{"formula": "half-Heusler PdScSb", "xc": "GW (G0W0 from r²SCAN)", "theoretical band gap with SOC [eV]": 0.33, "observed": "band gap = 0.23 eV"}
{"formula": "Ba12As5N2", "sg": "C2/m, monoclinic", "xc": "r²SCAN+rVV10", "theoretical Eg [eV]": 0.18}
{"formula": "AlCrSi", "sg": "Cm, monoclinic", "xc": "r²SCAN + spin-orbit coupling", "magnetocrystalline anisotropy constant [MJ/m³]": 0.014, "magnetic anisotropy energy (MAE) [meV per magnetic atom]": 0.0034}
{"formula": "KTlHg2Cl6", "sg": "C2/c", "xc": "r²SCAN+rVV10", "EFG Vzz (Hg) [×10²¹ V/m²]": -39.7, "EFG asymmetry (Hg)": 0.39, "magnitude of the Hg quadrupole coupling constant [MHz]": 371, "highest NQR transition frequency for Hg [MHz]": 190}
{"formula": "AlRh4Fe3", "sg": "Pmmm, orthorhombic", "xc": "r²SCAN + spin-orbit coupling", "orbital moment of Al for c-axis magnetisation [μ_B]": 0.000, "mL(Al) with spins along the a direction [μ_B]": -0.002}
{"formula": "Ga2AuTi", "sg": "Cmcm, orthorhombic", "xc": "r2SCAN", "magnitude of the Au quadrupole coupling constant [MHz]": 166, "highest NQR transition frequency for Au [MHz]": 83.9}
{"formula": "IrAg2CaF8", "sg": "P2/m, monoclinic", "xc": "r2SCAN", "Dsw [meV Å²]": 217, "exchange stiffness coefficient [pJ/m]": 0.52}
{"formula": "Ba2MgBiSb", "sg": "Cmc21", "case": "Bi vacancy", "xc": "DD-RSH-CAM", "ε(+/0) − Ev [eV]": 1.04, "Ec − ε(+/0) [eV]": 0.21}
{"formula": "NbTi2Sc", "sg": "P4/mmm, tetragonal", "xc": "r²SCAN + spin-orbit coupling", "magnetocrystalline anisotropy constant [MJ/m³]": -0.14}
{"formula": "Au2Rb5OCl", "sg": "Immm, orthorhombic", "xc": "r²SCAN+rVV10", "EFG Vzz (Au) [×10²¹ V/m²]": -1.44, "EFG asymmetry (Au)": 0.71, "magnitude of the Au quadrupole coupling constant [MHz]": 19.0, "highest NQR transition frequency for Au [MHz]": 10.3}
{"formula": "Al7ZnLa2", "sg": "P-4m2, tetragonal", "xc": "r2SCAN", "average Bader charge of Al [e]": -0.26}
{"formula": "Cu4P3Se4", "sg": "P-1, triclinic", "xc": "GW (G0W0 from r²SCAN)", "theoretical Eg [eV]": 1.62}